Q: What does LMBJ give for marcasite FeS2 in Pnnm (+0.75% biaxial strain in the (001) plane)?
A: The theoretical E_g is 1.84 eV.

Task: estimate the DFT (r2SCAN) result for LaRu2Zn3 in P6/mmm.
Answer: ρ_0λ along c 7.385 10⁻¹⁶ Ω m²

Q: What does hybrid DFT (HSE06) give for MgAg6Al in P4/mmm?
A: The theoretical E_g is 0.00 eV.

Q: What does DFT (PBEsol) give for HgMgO3Zn in P2/m, monoclinic?
A: The lowest optical phonon frequency at Γ (imaginary shown as negative) is 64.70 cm^-1.

Task: estimate the MACE-MPA-0+D3(BJ) (machine-learned potential) result for GdVO4 in P4/nbm (-1% uniaxial strain along [110]).
Answer: cell volume per atom 12.2 A^3/atom
When unstrained GdVO4 (I41/amd) is measured, the volume is 13.63 Å³/atom (diffraction).

Q: What does DFT (r2SCAN) give for C2Nb4PS in P-6m2, hexagonal?
A: The density ρ is 6.931 g/cm³, the mean nearest-neighbour (NN) spacing is 2.309 Å, the unit-cell edge length a is 3.317 Å, the lattice constant c is 11.53 Å and the Nb-site bond length averaged over the 3 nearest neighbours is 2.218 Å.

Task: estimate the hybrid DFT (HSE06) result for HgPb2Se4Sn in R-3m, rhombohedral.
Answer: theoretical smallest valence-to-conduction band gap at the same k-point 0.556 eV

Task: estimate the r²SCAN+SOC result for BaZn3Si in R3m.
Answer: formation enthalpy -0.07 eV atom⁻¹

Task: estimate the DFT (PBEsol) result for GaNi6Ta in P4/mmm, tetragonal.
Answer: room-temperature resistivity 16.6 μΩ cm

Q: What does DFT (r2SCAN) give for NiSbSn in R-3m, rhombohedral?
A: The 300 K lattice-scattering resistivity in the basal plane is 20.01 μΩ cm, the phonon-induced electrical resistivity in the c direction at 300 K is 15.96 μΩ cm, the electron-phonon coupling parameter is 0.461 and the electron MFP at 300 K is 7.012 nm.

Q: What does PET-OMAD-S (machine-learned potential) give for CaCdZnO3 in P21/m?
A: The cell volume per atom is 11.9 A^3/atom.

Q: What does hybrid DFT (HSE06) give for GaHgS2 in I4/mcm, tetragonal (with the lattice vectors of InGaS2)?
A: The lowest optical phonon frequency at Γ (imaginary shown as negative) is -247.2 cm^-1.

Q: What does DFT (LDA) give for RbIrSe2 in R3m?
A: The theoretical E_g is 0.78 eV.

Q: What does WC give for NbSbTi in I4/mmm, tetragonal?
A: The density of electronic states g(E) within roughly 0.2 eV on either side of the Fermi level is 0.729 states/eV per atom.

Task: estimate the PET-OMat-S+D3(BJ) (machine-learned potential) result for AsSbSr2Zn in Cmc21, orthorhombic.
Answer: cell volume per atom 29.1 A^3/atom

Q: What does DSH give for Ga2InP3 in Cmc21, orthorhombic (under biaxial strain of +2.4% in the (100) plane, other dimensions fixed)?
A: The theoretical E_g is 1.83 eV.